First-principles data

crystal; symmetry; system; method; remark; result; experimental value
hexagonal 4H-SiC with Al at a doping level of 10^18 cm⁻³ (growth conditions: 1700 °C, anion share 1); -; -; our DFT code (r²SCAN); in holes, at the solubility limit; log10 of the doping limit in cm⁻³ 19.73; -
lead tetrafluoride; I4/mmm; -; optB86b-vdW; -; average volume per atom 15 Å^3/atom; volume = 14.48 Å³/atom (diffraction)
Ba₃PbTb₈Pd₄O₂₀; I4; non-spin-polarized; r2SCAN; -; crystal density 8.70 g/cc; -
AuAl₂ (C₁) structure at a richness in aluminum of 0.9; -; -; VASP (PBEsol); -; "percentage of {100} facets 2.76 %; work-function spread across facets 198 meV; average surface stress τ_avg 0.222 N/m"; -
ThRu3C; Pm-3m; (100) surface; RPBE; -; N adsorption energy (RPBE) -1.08 eV; -
InP with a thickness of 1.1 µm and a doping concentration of 1 × 10¹⁵ cm⁻³; -; -; VASP (PBE); -; "electrical breakdown voltage 38.9 V; log10(J_tunnel) at VBR 1.40 A/cm²; field required for a hole-initiated impact ionization coefficient of 10⁴/cm 0.300 MV/cm"; -
AgInP2O7; P21/c; -; r2SCAN; -; ΔHf -2.0 eV per atom; -
SrMgGeO4; Pnma; -; NEVPT2; -; "Ni²⁺ ³A_2 → ³T_2 transition energy 0.91 eV; position of the ³A_2(³F) → ³T_1(³F) band of Ni²⁺ 1.59 eV; ligand-field excitation energy to the ³T_1(P) state of nickel(II) 3.22 eV"; -
BaLa2Al2Si2; Immm; (001) surface; PET-MAD, on a structure that it relaxed and DFT didn't; -; E_ads(N) (MLIP relaxation and energy) -1.74 eV; -
Si: silicon with 1 O and 3 H added, in charge state −1, structure 68ca76; -; -; r2SCAN; -; E_rel (start = 0) -0.90 eV; -
TlNdTe₄; P4/nbm; -; r²SCAN+rVV10; 4f levels left out; theoretical E_gap 0.3 eV; -
Bi₃O₃SBr; Pmn2₁; -; r²SCAN+D4; -; theoretical E_gap 1.4 eV; -
GaAs, doped with 10^17.2 cm⁻³ Zn, grown at 550 °C with anion share 0.3; -; -; VASP (PBEsol with hybrid band edges); an upper limit; decimal logarithm of the compensation charge density in cm⁻³ 12; -
BaRhPb; Pnma; -; PBE; -; ΔHf -0.3 eV per atom; -
sodium orthotantalate; C2/c; -; r2SCAN; -; "crystal density 5.44 g/cc; ΔE vs. competing phases -96 meV per atom; cohesive energy 5.34 eV per atom"; -
BaNd₂CoS₅; I4/mcm; -; r2SCAN; "4f moments left out; the magnetic order is undecided"; "maximum local moment m_max 2.29 μB; net magnetization 0.17 T"; -